Computed values

When HNaO5Si2 (C2/m, monoclinic) is calculated with r²SCAN, the atomic volume is 12 Å³ per atom.

We ran revTPSS on Au and found that its atomic volume is 17 Å³ per atom. In experiments on it, the volume is 16.88 Å³/atom (293 K, diffraction).

When Ba3Fe2O6 (Cmce) is calculated with r²SCAN+U, the atomic volume is 18 Å³ per atom.

We ran revTPSS on GeNbY (P4/nmm, tetragonal) and found that its atomic volume is 21 Å³ per atom.

When Ba3PdSb2 (Pnma, orthorhombic) is calculated with r²SCAN, the atomic volume is 37 Å³ per atom.

We ran r²SCAN on BaSc2O4 (C2/c) and found that its atomic volume is 14 Å³ per atom. In the lab, it shows a volume of 14.05 Å³/atom (diffraction).

We ran r²SCAN on CuF2Li (R-3m, rhombohedral) and found that its atomic volume is 10 Å³ per atom.

We ran r²SCAN+rVV10 on CaMg (Pm-3m, cubic) and found that its atomic volume is 31 Å³ per atom.